Computed values

PBE+D3(BJ) run on CdCl2 (R-3m), sheet, layer count 3 finished: ionization energy = 8.0 eV
GGA-PBE run on CdZnO2 (010) (Pmc21), slab thickness = 18.2 Å finished: γ_surf = 0.7 J/m2
PBE0 run on Ba2ZrTiO6 (Fm-3m), V substituting for Zr, 1 in 4 (remark: doubtful) finished: computed widest gap in the density of states around E_F = 3.286 eV [measured: undoped Ba2ZrTiO6 (alloy, Pm-3m): band gap 3.3 eV (diffuse reflectance)]
r2SCAN+D3(BJ) run on Sn3Se2S2O2, sheet finished: EA = 4.6 eV
GGA-PBEsol run on Li6CdZn (R-3m) finished: lattice constant a = 4.561 angstrom, unit-cell parameter c = 22.35 angstrom
GGA-PBE run on In2PSb (11-20) (P3m1), slab thickness = 6.7 Å finished: γ_surf = 0.3 J/m2
HSEsol run on SnSi3 (11-20) (R3m), 8.1 Å slab, dangling bonds saturated with H finished: ionization energy = 5.1 eV
GGA-PBEsol run on Zn2C (001) (P42/mnm), slab thickness = 4.9 Å finished: density of electronic states g(E) within roughly 0.2 eV on either side of the Fermi level = 0.621 states/eV per atom
GGA-PBE run on BiSb3S2Te4 (010) (Cm), slab thickness = 8.3 Å finished: ionization energy = 5.0 eV
GGA-PBE run on Pd2GeSi (100) (Pmn21), slab thickness = 6.9 Å finished: γ_surf = 1.1 J/m2
GGA-PBE run on LaYNb2O8 (C2) finished: lattice constant a = 7.350 angstrom, lattice parameter b = 11.39 angstrom, unit-cell parameter c = 5.233 angstrom
LDA run on NiAl3 (Cmmm) finished: density of electronic states g(E) within roughly 0.4 eV on either side of the Fermi level = 0.416 states/eV per atom